Calculated properties

orthorhombic PbLaCuSe3 (Pnma) | HSE06 | computed lowest direct bandgap: 1.72 eV | bandgap calculated with spin–orbit coupling (SOC): 1.39 eV | mass per unit volume: 7.12 g/cm^3 | decomposition energy (negative if stable): 23 meV atom⁻¹
trigonal Sn2GeTe3 (P3_1) | Boltzmann equation in r2SCAN | max-to-min anisotropy ratio of the phonon thermal conductivity at 300 K from r²SCAN BTE calculations: 1.56 | lattice thermal conductivity along the least conductive direction at 300 K (BTE, r2SCAN): 0.83 W/(m K) | mean relative phonon linewidth at 300 K (BTE, r2SCAN): 2.65 % | κl,avg (300 K, phonon BTE, r2SCAN): 1.14 W/(m K)
tetragonal Mg3HgPo4 (I-42m) | HSE06 | computed band-gap energy: 1.03 eV
LiGaO2 (I-42d) | r2SCAN | electronic contribution to the dielectric constant from r2SCAN: 3.13 [experiment: LiGaO2 (Pna21): electronic permittivity = 3.05 (along a)]
monoclinic VOF (P2_1/m) | r2SCAN+U | elastic shear modulus: 49 GPa | Young's modulus: 129 GPa
cubic MgBe3Se4 (P-43m) | r2SCAN+rVV10 | computed lowest direct bandgap: 3.17 eV
orthorhombic ErWB4 (Pbam) | r2SCAN | mass per unit volume: 10.47 g/cm^3 | decomposition energy (negative if stable): -46 meV atom⁻¹ | total density of states (TDOS) at EF: 0.04 per eV per atom
orthorhombic Sc2GaAl (Amm2), (013)-oriented surface | r2SCAN | surface energy γ: 1.45 J m⁻²
Ba2LaMoO6 (C2/m) | r2SCAN+U | elastic shear modulus: 42 GPa | Young's modulus: 114 GPa
monoclinic Ti6IrNbO16 (C2) | Meep, on r2SCAN+U with the gap of HSE06 | wire-grid polarizer extinction ratio at 248 nm: 37.0 dB | pass-axis transmittance of the wire grid at 248 nm: 38 %
Ca5BiO5 (P4/mmm) | rev-vdW-DF2 | formation energy from the elements: -2.79 eV per atom
Cu2GeO3 (C2/m), temperature: 300 | r2SCAN | highest principal lattice thermal conductivity (LTC) at 300 K from an r2SCAN phonon BTE calculation: 16.14 W/(m K) | r2SCAN-BTE orientationally averaged lattice thermal conductivity at 300 K in the isotopically pure limit: 11.35 W/(m K) | four-phonon contribution to the total scattering rate of heat-carrying phonons at 300 K (BTE, r2SCAN): 14.1 % | phonon mean free path at which the normalized cumulative κL reaches 0.5 (BTE with r2SCAN, T = 300 K): 63.3 nm | κph,a (300 K, r2SCAN BTE): 11.30 W/(m K) | lattice contribution to the thermal conductivity along b at 300 K (Boltzmann transport, r2SCAN meta-GGA): 16.04 W/(m K)
rhombohedral Ti6MnFe14Si7 (R-3) | r2SCAN | formation energy from the elements: -0.46 eV per atom
orthorhombic TiMoSi4 (F222) | r2SCAN | volume: 13.7 Å3/atom
orthorhombic Sr5Al2Sb6 (Pbam), temperature: 300 | r2SCAN+rVV10 | c-axis lattice thermal conductivity at 300 K from the Boltzmann transport equation with r2SCAN: 2.54 W/(m K) [experiment: Sr5Al2Sb6 (Pnma): thermal conductivity = 0.882 W/(m K) (polycrystal, 317 K, less the electrons' part)]
Li2CuSb (F-43m), (111) surface | r2SCAN | surface energy γ: 0.56 J m⁻²